First-principles data

When an I atom occupying a Te lattice site in Sn2AsTe (R-3m, #166) (substitution level 1/7) is calculated with GGA-PBEsol, the N(E) within ~0.4 eV of E_F is 0.450 states/eV per atom.

We ran r²SCAN on Pd5Au6 (C2/m, #12) and found that its N(E) within ~0.4 eV of E_F is 0.697 states/eV per atom.

We ran BEEF-vdW on orthorhombic SrCuO2 and found that its N(E) within ~0.2 eV of E_F is 0.175 states/eV per atom.

When a (010)-oriented surface of Y2PdCuAl4 (Amm2, #38) (slab thickness = 4.2 Å) is calculated with AM05 (remark: doubtful: it includes the strain energy of another functional's geometry), the surface formation energy is 1.65 J m-2.

Experiment gives undoped BaZrO3 (Pm-3m) a band gap of 4.93 eV (powder, diffuse reflectance). We ran HSE on an Y atom occupying a Ba lattice site in BaZrO3 (I4/mcm, #140) (substitution level 1/8) and found that its theoretical width of the largest electronic gap close to E_F is 4.849 eV and its theoretical electronic gap between occupied and empty levels is 0.000 eV.

We ran r²SCAN on a Cs atom occupying a Ba lattice site (next to 12 Ag and 6 Au) in Ba2Au5Ag5 (Pmmm, #47) (x_Cs = 12.5%) and found that its unit-cell parameter a is 4.573 angstrom, its b-axis length is 5.777 angstrom, its cell length c is 10.25 angstrom, its avg. dopant–NN distance (18 neighbors) is 3.644 angstrom and its relative change in volume per atom is 0.556 %.

We ran r2SCAN+rVV10 on Te substituting for Ta (site 2 of 2) in 6R-TaS2 (R3m) (1 in 8) and found that its unit-cell parameter a is 3.408 angstrom, its cell length c is 36.03 angstrom, its avg. dopant–NN distance (6 neighbors) is 2.688 angstrom and its relative change in volume per atom is 4.078 %.

When a (11-20)-oriented surface of BaZnSi (P6_3/mmc, #194) (slab thickness = 4.3 Å) is calculated with r²SCAN, the theoretical electronic band gap is 0.56 eV.

When a neutral O interstitial in Rb4IrO4 (I4/m) (36-atom cell, from the pure elements) is calculated with SevenNet-0 (machine-learned potential) (remark: not the ground state), the defect formation energy is -1.21 eV.

We ran MACE-MPA-0 (machine-learned potential) on Ta4VMo (I4/mmm) and found that its polycrystalline transverse sound velocity is 1.869 km/s and its Debye temperature (elastic) is 244.5 K.

When Ta3Cr (P4/mmm, #123) is calculated with AM05, the theoretical electronic band gap is 0.00 eV.

When a Ga atom occupying a Cu lattice site in Cu3AsS4 (P-43m, #215) (substitution level 1/12) is calculated with LDA, the N(E) within ~0.4 eV of E_F is 0.388 states/eV per atom.

When a neutral Pb-on-U antisite in AuCu3-type UPb3 (Pm-3m) (32-atom cell) is calculated with GGA-PBEsol (remark: not the ground state), the N(E) within ~0.4 eV of E_F is 1.863 states/eV per atom, the near-E_F spin polarization is 61.96 %, the net μ_spin per cell is 17.87 μ_B and the highest spin moment of any atom is 2.408 μ_B.

We ran r2SCAN+D4 on a 2D form of CuTeSeCl (P2_1/c, #14) (number of layers: 3) and found that its hole eff. mass (directional harmonic avg.) is 1.655 m0.

We ran HSE on Mo substituting for Ag in AgBC4N4 (P-43m) (1 in 4) (remark: doubtful: the run may have ended in a false, metastable or unconverged electronic or spin state) and found that its theoretical electronic gap between occupied and empty levels is 0.441 eV.

When a Bi atom occupying a Cu lattice site in Ba2CuO3 (Immm, #71) (substitution level 1/5) is calculated with r²SCAN (remark: doubtful: the average over energy may be far from the value at the Fermi level itself, and can even change the other way), the N(E) within ~0.4 eV of E_F is 0.143 states/eV per atom.

We ran r²SCAN on Nb10Ga6C (P-31m, #162) and found that its N(E) within ~0.4 eV of E_F is 0.533 states/eV per atom.

When Ce2CuPtIn (Pmc21) is calculated with r²SCAN (remark: doubtful: the average over energy may be far from the value at the Fermi level itself, and can even change the other way), the N(E) within ~0.4 eV of E_F is 3.218 states/eV per atom.

When a Sc atom occupying a Zr lattice site in Zr2FeAl3 (R-3m, #166) (substitution level 1/8) is calculated with GGA-PBEsol, the substitution energy is 0.11 eV.

We ran r2SCAN+D3(BJ) on HfPt2S3Se3 (P3m1, #156) and found that its theoretical width of the largest electronic gap close to E_F is 0.555 eV and its theoretical electronic gap between occupied and empty levels is 0.555 eV.

When a (11-20)-oriented surface of ScZnIn (P6_3mc, #186) (slab thickness = 8.9 Å) is calculated with GGA-PBEsol, the N(E) within ~0.2 eV of E_F is 0.790 states/eV per atom.

When Hf substituting for Ta in ScTaRuFe (F-43m) (1 in 8) is calculated with r²SCAN, the unit-cell parameter a is 6.247 angstrom, the avg. dopant–NN distance (8 neighbors) is 2.746 angstrom and the relative change in volume per atom is 0.635 %.

When W2Mo3S6Se4 (Cm) is calculated with optB88-vdW (remark: doubtful), the electron band mass is 0.69 m0.

When the (100) surface of TaNi5 (C2/m) (3.8 Å film) is calculated with HSE, the N(E) within ~0.2 eV of E_F is 0.506 states/eV per atom.

We ran GGA-PBEsol on the (110) surface of Mn3Co (P4/mmm) (7.9 Å film) (remark: doubtful) and found that its mean nearest-neighbour distance is 2.376 angstrom, its vertical distance between the film's topmost and bottommost nuclei is 6.120 angstrom and its shortest interatomic distance is 2.326 angstrom.

When YPdAuIn (F-43m) is calculated with rev-vdW-DF2, the N(E) within ~0.2 eV of E_F is 0.525 states/eV per atom and the Fermi-surface average of v_F is 6.826 10⁵ m/s.

We ran LDA on a (100)-oriented surface of Ca2Zr3O8 (C2/m, #12) (slab thickness = 15.7 Å) and found that its ionization potential (IP) is 4.37 eV.

When a Co atom occupying a Pd lattice site in SrPdAs (P6_3/mmc, #194) (substitution level 1/8) is calculated with HSE12s, the near-E_F spin polarization is -11.20 %, the net μ_spin per cell is 2.582 μ_B and the highest spin moment of any atom is 2.257 μ_B.

When a neutral missing Zn atom (site 1 of 3) in CaZn3F8 (Cm, #8) (supercell size: 36 atoms) is calculated with r²SCAN, the theoretical width of the largest electronic gap close to E_F is 5.011 eV and the theoretical electronic gap between occupied and empty levels is 0.000 eV.

When a neutral At vacancy in La2Cl5At (Pm) (32-atom cell) is calculated with GGA-PBEsol, the theoretical width of the largest electronic gap close to E_F is 2.634 eV and the theoretical electronic gap between occupied and empty levels is 0.167 eV.

When SnNi2Se3 (P-3m1, #164) is calculated with r²SCAN, the E_form is -0.33 eV/atom.

We ran r²SCAN on a Ti atom occupying a Hf lattice site (7-fold site) in Hf5AgSn3 (P6_3/mcm, #193) (substitution level 1/20) and found that its unit-cell parameter a is 8.612 angstrom, its cell length c is 5.854 angstrom, its avg. dopant–NN distance (7 neighbors) is 2.874 angstrom and its relative change in volume per atom is -0.564 %.